Calculated properties

## (11-20)-oriented ZrSrPI surface (R3m), 4.0-Å-thick slab
HSE06 results
calculated lowest direct band-gap energy E_dir: 0.399 eV

## (010)-oriented zinc tungsten oxide surface (P21/c), 7.0-Å-thick slab
PBEsol results
calculated lowest direct band-gap energy E_dir: 2.094 eV

## (001)-oriented anticotunnite lithia surface, 11.7-Å-thick slab
HSE12s results
calculated lowest direct band-gap energy E_dir: 4.043 eV

## Sr2MgBi2 (Cmc21), (110) surface, 9.4 Å film
HISS results
calculated lowest direct band-gap energy E_dir: 1.013 eV

## (100)-oriented AlSc6N7 surface (C2/m), 9.8-Å-thick slab
HSEsol results
calculated lowest direct band-gap energy E_dir: 2.115 eV

## (11-20)-oriented Pb2SrTe3 surface (P-3m1), 6.9-Å-thick slab
HLE16 results
calculated lowest direct band-gap energy E_dir: 0.937 eV

## (100)-oriented InBa2O3Br surface (P4/nmm), 10.6-Å-thick slab
HSE06 results
calculated lowest direct band-gap energy E_dir: 2.746 eV

## (100)-oriented ZnCd2SeTe2 surface (I-4m2), 11.0-Å-thick slab
TASK results
calculated lowest direct band-gap energy E_dir: 2.387 eV

## In2Sb4Se4Te5 (Cm)
HSEsol results
calculated lowest direct band-gap energy E_dir: 0.600 eV

## La3NPSb (P21/m), (110) surface, 11.5 Å film
HSE06 results
calculated lowest direct band-gap energy E_dir: 0.879 eV

## (11-20)-oriented In5N2As2Sb surface (R3m), 8.0-Å-thick slab
HSE06 results
calculated lowest direct band-gap energy E_dir: 0.487 eV

## (100)-oriented BaNa2SiSe4 surface (I-42m), 7.4-Å-thick slab
HSE12s results
calculated lowest direct band-gap energy E_dir: 3.171 eV

## (110)-oriented InCaClBr2 surface (Cmcm), 12.2-Å-thick slab
HSE06 results
calculated lowest direct band-gap energy E_dir: 3.777 eV

## GeBiTe3 (P-31m), ultrathin sheet, layer count 2
HSE06+D3(BJ) results
calculated lowest direct band-gap energy E_dir: 1.427 eV
hole conductivity effective mass (directional harmonic mean): 0.549 m0

## AlAg2F5, slab model of the (010) surface, ≈14-Å-thick layer, indices in the ordered crystal's lattice basis
HSEsol results
calculated lowest direct band-gap energy E_dir: 2.707 eV

## Ga2TeSe (P3m1)
r²SCAN+D3(BJ) results
calculated lowest direct band-gap energy E_dir: 0.880 eV
measured: GaTe0.5Se0.5 (alloy, monoclinic, C2/m): band gap 1.8 eV (nanostructure, photoluminescence)

## MoReS2Te2 (Imm2), (110) surface, 10.0 Å film
vdW-DF-cx results
calculated lowest direct band-gap energy E_dir: 0.362 eV

## (100)-oriented GaBaSbF surface (P4/nmm), 9.6-Å-thick slab
optB88-vdW results
calculated lowest direct band-gap energy E_dir: 0.552 eV

## AgCuAl2Se4 (I-42m)
r²SCAN+D3(BJ) results
calculated lowest direct band-gap energy E_dir: 1.098 eV

## MoWS2Se2 (P2/m)
MS1 results
calculated lowest direct band-gap energy E_dir: 1.488 eV
measured: MoWS2Se2 (alloy, P63/mmc): optical gap 1.74 eV (nanostructure, UV-Vis absorbance)

## ZrBaN2, slab model of the (100) surface, thickness ≈ 10 Å
r2SCAN results
calculated lowest direct band-gap energy E_dir: 1.667 eV

## TeSe2 (R-3m), ultrathin sheet, layer count 2
TPSS results
calculated lowest direct band-gap energy E_dir: 0.837 eV

## (001)-oriented BiYO4 surface (P2/c), 8.2-Å-thick slab
r²SCAN+D3(BJ) results
calculated lowest direct band-gap energy E_dir: 1.716 eV

## (010)-oriented Al2Si2O7 surface (P21/c), 4.7-Å-thick slab
HSE06 results
calculated lowest direct band-gap energy E_dir: 5.704 eV

## (010)-oriented Al2In3NP4 surface (Cm), 7.8-Å-thick slab
HSE06 results
calculated lowest direct band-gap energy E_dir: 2.312 eV

## GaIn2TeSe2 (Cm), ultrathin sheet, 1L
GW (G0W0@r²SCAN) results
calculated lowest direct band-gap energy E_dir: 2.950 eV

## Al3GaBAs5 (R3m)
r2SCAN results
calculated lowest direct band-gap energy E_dir: 0.462 eV

## (010)-oriented PdPtBa2 surface (P21/m), 6.9-Å-thick slab
HSE06 results
remark: doubtful: the gap is so narrow that the bands may be crossed or inverted
calculated lowest direct band-gap energy E_dir: 0.096 eV

## (010)-oriented Al2MgBa2As4 surface (C2/m), 8.1-Å-thick slab
SCAN+rVV10 results
calculated lowest direct band-gap energy E_dir: 0.457 eV

## Mo2WSe4Te2 (Cm), ultrathin sheet, layer count 2
HSE06+D3(BJ) results
calculated lowest direct band-gap energy E_dir: 1.283 eV

## (100)-oriented Cs2GeI4 surface (I4/mmm), 14.5-Å-thick slab
r2SCAN results
calculated lowest direct band-gap energy E_dir: 1.189 eV

## RhLiRb2H6 (P-3m1)
HSE06 results
calculated lowest direct band-gap energy E_dir: 4.654 eV